HSE06, on r²SCAN+rVV10's cells predicts that I10SnTl6 (R3, #146) has a dE_g/dP (HSE06) of -87.0 meV per GPa and a HSE06 band gap volume deformation potential of 1.64 eV.
r²SCAN+U gives AgNiO6Pt2 (Immm, #71) a volume per atom of 11.3 Å³/atom.
r2SCAN gives NaNbO3 (R32, #155) a volume per atom of 12.6 Å³/atom. Experimentally, NaNbO3 (Pbcm) has a volume of 11.88 Å³/atom (diffraction).
r2SCAN gives K9Pb (P-6m2, #187) a maximum on-site magnetic moment of 0.13 Bohr magnetons, a magnetization of 0.01 T, a spin polarization ratio at the Fermi energy (absolute value) of 13 % and an E(lowest non-FM order) − E(FM) of 23 meV per magnetic atom.